LaLuAl2O6 (R32); GGA-PBE; harmonic average of the effective mass of holes over crystal directions: 0.943 m0
BaPbSn<sub>2</sub>O<sub>6</sub> (P4/mmm); GGA-PBEsol (remark: doubtful); harmonic average of the effective mass of holes over crystal directions: 1.410 m0
Ga4Se3S (P3m1), +2% uniaxial strain along [1-100]; PBE+D3(BJ); harmonic average of the effective mass of holes over crystal directions: 0.226 m0; E<sub>strain</sub>: 2.340 meV per atom; axial stress under uniaxial loading (tensile positive): 1.687 GPa
TaVO5 (Pnma), -1.2% biaxial strain in the (001) plane; r2SCAN meta-GGA (remark: doubtful); harmonic average of the effective mass of holes over crystal directions: 1.936 m0
Ruddlesden-Popper strontium orthostannate (I4/mmm), (001) biaxial strain, ε = -1%; GGA-PBEsol; harmonic average of the effective mass of holes over crystal directions: 1.300 m0; E<sub>strain</sub>: 2.333 meV per atom; mean in-plane stress σ<sub>∥</sub> (positive = tensile): -2.358 GPa
CuAsCl4 (C2/m); PBE+D3(BJ) (remark: doubtful); harmonic average of the effective mass of holes over crystal directions: 2.139 m0
Mg3Zn5Se8 (Pm); GGA-PBE; harmonic average of the effective mass of holes over crystal directions: 0.388 m0
alpha-cesium lead bromide; PBE+SOC; harmonic average of the effective mass of holes over crystal directions: 0.118 m0 [observed: CsPbBr3 (Pnma): hole mass = 0.24 m_e (single crystal, angle-resolved photoelectron spectroscopy)]
WMo<sub>3</sub>S<sub>8</sub> (Imm2), under biaxial strain of +1% in the (010) plane, other dimensions fixed; PBE+D3(BJ); harmonic average of the effective mass of holes over crystal directions: 0.669 m0; E<sub>strain</sub>: 2.812 meV per atom; mean in-plane stress σ<sub>∥</sub> (positive = tensile): 2.800 GPa
HfTi3O8 (P2), +3% biaxial strain in the (001) plane, other dimensions held; GGA-PBE; harmonic average of the effective mass of holes over crystal directions: 1.693 m0
CaGa4O7 (C2/c), +2% biaxial strain in the (001) plane, other dimensions held; GGA-PBE (remark: doubtful); harmonic average of the effective mass of holes over crystal directions: 1.723 m0
NaBiHf<sub>2</sub>O<sub>6</sub> (Fm-3m); r2SCAN meta-GGA (remark: doubtful); harmonic average of the effective mass of holes over crystal directions: 1.660 m0